Computed values

| Formula | Space group | System | Theory | Remark | Result | experiment |
|---|---|---|---|---|---|---|
| Mg4ZnHgAs4 | P3m1 | -4.5% uniaxial strain along [0001], other dimensions held | DFT-LDA | - | median optical excitation energy 3.067 eV; total energy per atom referenced to zero strain 14.99 meV/atom; longitudinal stress in uniaxial tension (+) or compression (−) -5.455 GPa | - |
| Co10NiPtAl4 | Imm2 | [100] axis strained uniaxially by -4.5% | DFT (PBEsol) | - | density of electronic states g(E) within roughly 0.4 eV on either side of the Fermi level 1.174 states/eV per atom; spin polarisation in the vicinity of the Fermi level -59.62 %; highest spin moment of any atom 1.378 μ_B; longitudinal stress in uniaxial tension (+) or compression (−) -11.98 GPa | - |
| RuAl2 | Fddd | +2.4% uniaxial strain along [010] | sX-LDA | - | calculated min. direct gap 1.395 eV | - |
| Lu4ZrAg5 | P4/mmm | - | HSE12s | - | mean atomic volume 22.6 Å^3/atom | - |
| NaSnAs | R-3m | - | r²SCAN+rVV10 | doubtful: the gap is so narrow that the bands may be crossed or inverted | calculated min. direct gap 0.480 eV | NaSnAs (P63mc): smallest direct gap 0.76 eV (powder, diffuse reflectance) |
| Co3PdSe4S4 | C2/m | - | HSE06 hybrid DFT | doubtful: it includes the strain energy of another functional's geometry | formation energy -0.27 eV per atom | - |
| LuZn2SbO6 | R3 | - | HSE12s | - | calculated band gap E_g 4.48 eV | - |
| Fe2NiZnC | P4/mmm | cell parameters taken from Fe2NiZnN | PBEsol+SOC | - | magnetic moment per atom 0.55 μB/atom | - |